formula & space group & case & functional & remark & result & experiment \\
\hline
Mg$_{2}$SnO$_{4}$ & Cmc2$_{1}$, #36 & - & r²SCAN & - & static dielectric constant 14 & Mg2SnO4 (alloy, Fd-3m): static permittivity 7.6 (microwave cavity) \\
Mg$_{2}$GaPN$_{4}$ & Pmn2$_{1}$, #31 & - & GGA-PBEsol & - & lowest optical phonon at the zone centre (negative if imaginary) 148.6 cm⁻¹; mean electronic relative permittivity 4.726; long-wavelength refractive index (mean over directions) 2.174 & - \\
InSiP & R3m, #160 & - & LDA & doubtful: it includes the strain energy of another functional's geometry & formation energy -0.1 eV per atom & - \\
Cs$_{2}$PbMnBr$_{6}$ & P$\bar{3}$m1, #164 & - & LDA & - & net magnetic moment 0.5 μB per atom & - \\
Zn$_{2}$SnSiAs$_{4}$ & I$\bar{4}$, #82 & - & PET-MAD-S 1.6+D3(BJ) (machine-learned potential) & - & formation energy -0.3 eV per atom & - \\
Ba2HgP2 & I4/mmm & - & LAK & - & mean electron effective mass 0.47 electron masses & - \\
PtNi & R-3m & -1% biaxial strain in the (11-20) plane & r2SCAN+rVV10 & - & net magnetic moment 0.6 μB per atom & unstrained Ni0.5Pt0.5 (alloy, Fm-3m): saturation moment per atom 0.22 μB (average moment per atom) \\
Cs2SrH4 & I4/mmm & - & PET-MAD-S 1.6+D3(BJ) (machine-learned potential) & - & volume 26 Å³ per atom & - \\
HfZrLiAg & P4mm & - & HSE06 & - & density of states within about 0.2 eV of the Fermi level 0.392 states/eV per atom & - \\
CsPdO$_{6}$Br & P312, #149 & - & r2SCAN+D3(BJ)-ATM & - & formation energy -0.4 eV per atom & - \\
LiTaRuGe & F-43m & - & GGA-PBEsol & - & mean electron effective mass 0.37 electron masses & - \\
CdPb$_{2}$S$_{3}$ & Immm, #71 & +1.6% biaxial strain in the (001) plane & r²SCAN & - & calculated band gap 0.9 eV & - \\
CsMgAgTe$_{2}$ & I$\bar{4}$m2, #119 & - & GGA-PBEsol & - & long-wavelength refractive index (mean over directions) 2.521 & - \\
C$_{5}$Si$_{3}$ & Amm2, #38 & - & HSE06 & - & formation energy 0.8 eV per atom & - \\
PbReF6 & R-3 & - & HSE06 & without LO-TO splitting & highest zone-center phonon frequency 640 cm⁻¹ & - \\
Mn$_{4}$C$_{5}$ & I4/m, #87 & - & LDA & - & net magnetic moment 0.4 μB per atom & - \\
MgPbSeS & P1, #1 & - & HSE06 & - & lowest optical phonon at the zone centre (negative if imaginary) 20.10 cm⁻¹ & - \\
PdNi$_{4}$AlP & P4/mmm, #123 & - & r²SCAN & - & formation energy -0.6 eV per atom & - \\
Y$_{3}$AlSe$_{2}$ & C2/m, #12 & - & r²SCAN & - & lattice constant a 7.099 Å; lattice constant b 12.87 Å; lattice constant c 3.991 Å; density 4.972 g/cm³; mean distance to the nearest neighbour 2.910 Å; mean distance from Al to its 6 nearest neighbours 2.948 Å & - \\
AgCuSi & P$\bar{6}$m2, #187 & - & SevenNet-0 (machine-learned potential) & doubtful: it relaxed to a cell whose proportions differ from the given one's by over 8% & volume 15 Å³ per atom & - \\
Y$_{2}$C$_{3}$N$_{6}$ & C2/m, #12 & -2.4% biaxial strain in the (001) plane & GGA-PBEsol & - & calculated smallest direct gap 2.475 eV & - \\
A15 Cr$_{3}$Si & - & - & SCAN & - & calculated band gap 0.0 eV & band gap 0 eV (A15, metallic, no gap) \\
AlNbO$_{4}$ & Pnc2, #30 & - & MVS & - & calculated band gap 3.8 eV & - \\
TaPdS2 & P-6m2 & - & GGA-PBEsol & - & lowest optical phonon at the zone centre (negative if imaginary) 82.24 cm⁻¹; resistivity from phonons at 300 K (in the basal plane) 69.43 μΩ cm; resistivity from phonons at 300 K (along c) 70.74 μΩ cm; electron-phonon coupling constant λ 0.720; electrons' mean free path at 300 K 3.000 nm & - \\
W$_{3}$Ru & Immm, #71 & - & GGA-PBEsol & - & volume 15 Å³ per atom & - \\
SnGe$_{3}$Si$_{6}$ & I$\bar{4}$m2, #119 & -1% uniaxial strain along [110] & GGA-PBEsol & - & lowest optical phonon at the zone centre (negative if imaginary) 61.71 cm⁻¹ & - \\
ZnCd$_{4}$S$_{2}$Te$_{3}$ & R3m, #160 & - & HSE12 & - & calculated band gap 1.2 eV & - \\
ScInBiO$_{2}$ & I4mm, #107 & - & vdW-DF & - & calculated band gap 0.0 eV & - \\
S & Cmme, #67 & at 1 GPa & r2SCAN+D3(BJ) & - & calculated smallest direct gap 1.108 eV & - \\
Mg$_{3}$InN & Pm$\bar{3}$m, #221 & - & OFR2 & - & formation energy -0.4 eV per atom & - \\
TeSe$_{2}$ & C2/m, #12 & +1% uniaxial strain along [001] & HSE06+D3(BJ) & doubtful: it relaxed to a cell whose proportions differ from the given one's by over 8% & calculated smallest direct gap 0.777 eV; energy relative to the unstrained cell 0.419 meV/atom; uniaxial stress, positive in tension 0.561 GPa & - \\
AlB2-type YB$_{2}$ & - & - & MS0 & doubtful: it includes the strain energy of another functional's geometry & formation energy -0.6 eV per atom & - \\